La6SbPSe4 (space group C2/m); PBEsol (remark: without LO-TO splitting); top zone-centre optical mode 241 cm^-1
In₃AlPAs₃ (space group No. 160); PBEsol; ΔE_f -0.24 eV/atom
HfTiSi (space group Fmmm); PBEsol; bulk resistivity at room temperature 27.2 μΩ·cm
SrHOI (space group No. 186), -3% biaxial strain in (0001), no Poisson relaxation; PBEsol (remark: without LO-TO splitting); top zone-centre optical mode 3549 cm^-1
CuAu-ordered CuInS₂; r2SCAN; m_e* 0.08 m_0 [measured: CuInS2 (I-42d): electron mass 0.16 m_e]
magnesium aluminum indium sulfide (MgAlInS₄) (space group No. 16); LDA; m_e* 0.23 m_0
CdSnGeZnO₄ (space group No. 6); optB88-vdW; direction-averaged hole mass m_h (harmonic mean) 0.597 m_0
Co₂NiSn₃ intermetallic (space group No. 12), with the lattice vectors of Co₂NiAl₃; LDA; D(E) averaged from about 0.2 eV below to about 0.2 eV above E_F 0.566 states/eV per atom
KRb₃In₄Pb₂Sn₂ (space group No. 107); HSE06; volume per atom 36.4 Å³/atom
Ti₂TaAl₃ intermetallic (space group No. 65); PET-MAD-S 1.6 (machine-learned potential); lowest zone-center optical phonon frequency (negative if imaginary) 183.8 cm^-1
Mg3Al (space group Pm-3m); r2SCAN; volume per atom 20.7 Å³/atom
vanadium molybdenum chromium oxide (VMo₂CrO₆) (space group No. 146), under 2 GPa pressure; PBEsol; D(E) averaged from about 0.2 eV below to about 0.2 eV above E_F 0.447 states/eV per atom
wurtzite GaP (space group No. 186); PBEsol; volume per atom 20.1 Å³/atom [measured: GaP (F-43m): volume 20.24 Å³/atom (diffraction)]
LuIr intermetallic (space group No. 194), [0001] axis strained uniaxially by +1.2%; r2SCAN+D3(BJ)+SOC; D(E) averaged from about 0.2 eV below to about 0.2 eV above E_F 0.722 states/eV per atom; average Fermi velocity 4.040 10⁵ m/s; energy difference ΔE with respect to the unstrained lattice 1.119 meV per atom; stress along the uniaxial loading direction (positive for tension) 1.448 GPa
strontium vanadium fluoride (SrVF₆) (space group No. 166); PBEsol; ΔE_f -3.27 eV/atom
Ca₃SeC₃ (space group No. 187); HSE06; volume per atom 19.0 Å³/atom
zinc indium gallium oxide (Zn₄InGaO₇) (space group No. 194), [11̄00] axis strained uniaxially by +1%; PBEsol; lowest zone-center optical phonon frequency (negative if imaginary) 24.94 cm^-1
zinc sulfide (ZnS) (space group No. 156), biaxial ε_∥ = +2.4%, (0001) plane; r2SCAN; length of lattice vector a 3.900 Å; c lattice constant 24.59 Å; ρ 3.998 g/cm3; average nearest-neighbor distance 2.342 Å; shortest center-to-vertex distance in the S coordination polyhedron 2.340 Å; largest S–ligand distance in the first coordination shell 2.368 Å [measured: unstrained ZnS (phase not stated): density 4 g/cm³ (powder, typical pigment grade)]
β-ZrSi (space group No. 63), [010] axis strained uniaxially by -1.2%; r2SCAN+SOC; D(E) averaged from about 0.2 eV below to about 0.2 eV above E_F 0.267 states/eV per atom; energy difference ΔE with respect to the unstrained lattice 2.543 meV per atom; stress along the uniaxial loading direction (positive for tension) -3.898 GPa
K₂HfF₄BrCl (space group No. 8), under 6 GPa pressure; HSE06+BSE; electron–hole binding energy of the lowest direct excitonic state 1.807 eV; E_opt (first bright exciton) 4.967 eV; refractive index at 589 nm including excitonic effects 1.798
Ge₂O₃ (space group No. 14); PBEsol; direction-averaged hole mass m_h (harmonic mean) 1.956 m_0; polycrystalline shear modulus in the Voigt-Reuss-Hill approximation 73.75 GPa; VRH-averaged elastic modulus E 185.4 GPa; isotropic Poisson ratio (VRH) 0.257; isotropic aggregate V_P 6.186 km s⁻¹
W₇Ir intermetallic (space group No. 12); r2SCAN; bulk resistivity at room temperature 30.9 μΩ·cm
silver zinc tin telluride (Ag₂ZnSnTe₄) (space group No. 82), biaxial ε_∥ = +0.75%, (001) plane; LDA (remark: without LO-TO splitting); top zone-centre optical mode 183 cm^-1
RbLiTeI₆ (space group No. 149); r2SCAN+D3(BJ); volume per atom 43.9 Å³/atom
Ba₄P₂O (space group No. 64), biaxial ε_∥ = +1%, (001) plane; B1WC; theoretical E_g 1.67 eV
orthorhombic tridymite (SiO₂) (space group No. 20), [001] axis strained uniaxially by -1%; r2SCAN; lowest zone-center optical phonon frequency (negative if imaginary) 52.86 cm^-1
cubic perovskite CsHgF3 (space group Pm-3m), -1.2% biaxial strain in the (111) plane; LDA (VWN); theoretical E_g 0.43 eV
Lu₂AsTe (space group No. 166); PBEsol; θ_D^el 258.1 K
Cu₇Co intermetallic (space group No. 225); HSE06 (remark: not the ground state); theoretical E_g 0.00 eV
YRu intermetallic (space group No. 221); rev-vdW-DF2; ΔE_f -0.30 eV/atom
theta-Al₂O₃ (space group No. 12), uniaxially strained by +2.4% along [100], zero transverse strain; HSE06; theoretical minimum direct band gap 6.643 eV [measured: unstrained Al2O3 (R-3c): band gap 8.8 eV]
yttrium silver gallium sulfide (YAg₂GaS₄) (space group No. 82); PBEsol; static ε_r 9.5